{"formula": "CdZn3O4", "sg": "Cm", "case": "(010) surface, 5.0 Å film", "xc": "PBE0@PBE", "CBM depth below vacuum [eV]": 4.1}
{"formula": "Si3Ge2C", "sg": "Pm", "xc": "PW91", "remark": "doubtful: it includes the strain energy of another functional's geometry", "mixing energy relative to SiGe and SiC in the Pm structure [meV/atom]": 148.4}
{"formula": "ordered In0.5Ga0.5Se", "sg": "P63mc", "xc": "PBE+D3(BJ)", "a [Å]": 3.892, "c-axis lattice parameter [Å]": 16.41, "calculated density [g/cm^3]": 5.283, "mean NN distance [Å]": 2.571, "average interlayer spacing [Å]": 8.206}
{"formula": "brookite TiO2", "sg": "Pbca", "case": "(010) surface, 13.8 Å film", "xc": "DFT-LDA", "CBM depth below vacuum [eV]": 5.9, "experimental value": "TiO2 (phase not stated): electron affinity = 4.1 eV (from conduction band minimum versus vacuum)"}
{"formula": "wurtzite Si0.5Ge0.5", "sg": "P63mc", "xc": "DFT (PBEsol)", "remark": "doubtful: it includes the strain energy of another functional's geometry", "formation energy from the elements [eV atom⁻¹]": 0.0}
{"formula": "PdNi", "sg": "R-3m", "xc": "DFT (PBEsol)", "a [Å]": 2.653, "c-axis lattice parameter [Å]": 12.51, "calculated density [g/cm^3]": 10.78, "mean NN distance [Å]": 2.588, "shortest interatomic distance [Å]": 2.588}
{"formula": "SnGeO4", "sg": "P21/c", "xc": "DFT (PBE)", "formation energy from the elements [eV atom⁻¹]": -1.5}
{"formula": "NiAgAl2", "sg": "R-3m", "xc": "WC", "Debye temperature from elastic wave velocities [K]": 378.3}
{"formula": "cubic lead titanate", "sg": "Pm-3m", "xc": "DFT (r2SCAN)", "mean atomic volume [Å^3/atom]": 12, "experimental value": "PbTiO3 (P4mm): volume = 12.62 Å³/atom (298 K, diffraction)"}
{"formula": "hcp magnesium", "sg": "P63/mmc", "case": "neutral interstitial Mg, cell size N_atoms = 36", "xc": "vdW-DF", "electronic DOS in a window of about ±0.4 eV centered on the Fermi energy [states/eV per atom]": 0.373}
{"formula": "SnSSe", "sg": "P3m1", "case": "Cl at the Se position (site 2 of 3), substituted fraction x = 1/12", "xc": "DFT-LDA", "calculated HOMO-LUMO energy gap ΔEHL [eV]": 0.000}
{"formula": "Hf5CN4", "sg": "I4/m", "xc": "DFT (PBE)", "formation energy from the elements [eV atom⁻¹]": -1.6}
{"formula": "titanium", "case": "(001) thin film, around 12 angstroms thick, outermost titanium swapped out for iron", "xc": "DFT (PBEsol)", "calculated VBM–CBM gap [eV]": 0.0}
{"formula": "zinc oxide", "case": "(10-10) thin film, approximately 11 Å thick", "xc": "HSE06@PBE", "calculated minimum vertical band gap [eV]": 2.486}
{"formula": "Re3N", "sg": "P-6m2", "xc": "rev-vdW-DF2", "electronic DOS in a window of about ±0.2 eV centered on the Fermi energy [states/eV per atom]": 0.448, "Fermi velocity averaged over the Fermi surface [10⁵ m/s]": 5.958}
{"formula": "K2SbNbO6", "sg": "Pmm2", "case": "neutral O vacancy defect (site 5 of 5), cell size N_atoms = 40", "xc": "DFT (r2SCAN)", "average outward displacement of the defect's nearest neighbors [Å]": 0.000, "maximum host-atom displacement [Å]": 0.041}